Q: What does PBEsol give for $\mathrm{K_{Sr}}$ in SrV$_{2}$O$_{6}$ (space group C2/m) (substituted fraction x = 1/6) (remark: doubtful: the moment doesn't fit the electron count, so bands are partly filled on this k-mesh)?
A: The net spin moment of the cell is 0.680 μB and the largest spin moment on one atom is 0.063 μB.

Task: estimate the PBEsol+D3(BJ) result for $\mathrm{Ag_{Na}}$ in NaH$_{3}$PNO$_{3}$ (space group P6$_{3}$) (substituted fraction x = 1/6).
Answer: calculated widest gap near the Fermi level 3.793 eV and calculated gap between filled and empty levels 3.793 eV

Q: What does r²SCAN+D3(BJ)-ATM give for Sr$_{2}$Cu$_{3}$Al$_{6}$ (10$\bar{1}$0) (space group P$\bar{6}$2m) (6.7 Å thin film)?
A: The work function is 3.23 eV.

Q: What does r²SCAN+rVV10 give for $\mathrm{Te_{Se}}$ (site 2 of 2) in γ-GaSe (space group R3m) (substituted fraction x = 1/14)?
A: The calculated widest gap near the Fermi level is 1.349 eV and the calculated gap between filled and empty levels is 1.349 eV.
In the lab, undoped GaSe (R3m) shows a band gap of 2.1 eV (Photoluminescence).

Task: estimate the r²SCAN+SOC result for Ti3Ta4NbC4 (space group P3m1).
Answer: density of states within about 0.4 eV of the Fermi level 0.592 states/eV per atom

Q: What does r2SCAN give for In$_{2}$S$_{3}$ (010) (space group Fddd) (8.0 Å thin film)?
A: The mean distance to the nearest neighbour is 2.524 Å, the distance between the film's outermost nuclei is 6.547 Å and the shortest distance between two atoms is 2.473 Å.

Task: estimate the r2SCAN result for TaIrRhZn (space group I-4m2).
Answer: lattice constant a 4.102 Å and lattice constant c 6.973 Å

Task: estimate the PBE0 result for SrHfO$_{3}$ (space group R$\bar{3}$).
Answer: calculated widest gap near the Fermi level 6.975 eV and calculated gap between filled and empty levels 6.975 eV
Measurements on SrHfO3 (cubic perovskite, Pm-3m) find a band gap of 6.1 eV.

Task: estimate the HSE06 result for $\mathrm{Sn_{Ge}}$ in Ni$_{5}$GeSi (space group P4/mmm) (substituted fraction x = 1/4).
Answer: substitution energy 0.34 eV

Q: What does r2SCAN give for the (110) surface of GdPtSi (space group I41md) (11.6 Å film)?
A: The density of states within about 0.2 eV of the Fermi level is 0.530 states/eV per atom, the spin polarisation near the Fermi level is 9.89 % and the largest spin moment on one atom is 6.841 μB.

Task: estimate the PBEsol+DMFT result for Co$_{3}$Ni$_{3}$In$_{2}$ (space group Fmmm).
Answer: largest lasting moment of a d shell in the paramagnet 1.169 μB, largest instantaneous moment of a d shell 1.669 μB and mass enhancement of the quasiparticles 3.324

Q: What does PBEsol give for GdPdSb (space group P6$_{3}$mc)?
A: The density of states within about 0.2 eV of the Fermi level is 0.290 states/eV per atom, the spin polarisation near the Fermi level is -36.47 % and the largest spin moment on one atom is 6.973 μB.

Q: What does HISS give for Cr substituting for Mn in MnWO4 (space group P-1) (1 in 6) (remark: doubtful: the cell isn't fully relaxed)?
A: The density of states within about 0.4 eV of the Fermi level is 0.019 states/eV per atom, the net spin moment of the cell is 1.006 μB and the largest spin moment on one atom is 4.414 μB.

Q: What does PBEsol+DMFT give for RhPb$_{2}$ (space group I4/mcm)?
A: The largest lasting moment of a d shell in the paramagnet is 0.080 μB, the largest instantaneous moment of a d shell is 1.168 μB and the mass enhancement of the quasiparticles is 1.089.

Q: What does HSE06 give for Sc substituting for Mg (site 1 of 2) in Mg2SiO4 (space group P-3m1) (1 in 8)?
A: The calculated widest gap near the Fermi level is 5.529 eV, the calculated gap between filled and empty levels is 0.621 eV, the net spin moment of the cell is 1 μB and the largest spin moment on one atom is 0.696 μB.
Experiment gives undoped Mg2SiO4 (Pnma) an optical gap of 8.4 eV (optical absorption and reflectivity).

Task: estimate the r2SCAN result for the (110) surface of rutile MgF2 (space group P42/mnm) (9.8 Å film).
Answer: surface energy 0.79 J/m2

Q: What does r2SCAN give for Ta$_{5}$Pd (010) (space group Cmmm) (20.2 Å thin film)?
A: The surface energy is 2.92 J/m2.

Q: What does HSE06 give for $\mathrm{Nb_{In}}$ in D019 Ni$_{3}$In (substituted fraction x = 1/6) (remark: doubtful)?
A: The net spin moment of the cell is 8.81 μB.

Q: What does HSE06 give for the (11-20) surface of CaMg5As4 (space group P-3m1) (4.3 Å film)?
A: The calculated band gap is 1.80 eV.

Task: estimate the r2SCAN result for RhCo$_{3}$ (311) (space group Pm$\bar{3}$m) (5.4 Å thin film).
Answer: surface energy 2.49 J/m2

Q: What does PBEsol give for a film, in (0001) orientation, of VSn$_{2}$ (thickness ≈ 7 Å)?
A: The work function is 4.29 eV.

Q: What does r2SCAN give for V$_{2}$HfTa$_{2}$C$_{5}$ (space group R3m)?
A: The lattice constant a is 3.110 Å and the lattice constant c is 37.65 Å.

Q: What does r2SCAN give for a neutral Cu-on-Zn antisite in Mg3Cu2Zn2P4 (space group P-3m1) (33-atom cell)?
A: The density of states within about 0.4 eV of the Fermi level is 0.102 states/eV per atom.

Q: What does PBEsol give for $\mathrm{V_{Ge}}^{×}$ in Hf$_{3}$Ge (space group P1) (Ge-rich limit, 32-atom supercell)?
A: The defect formation energy is 3.86 eV.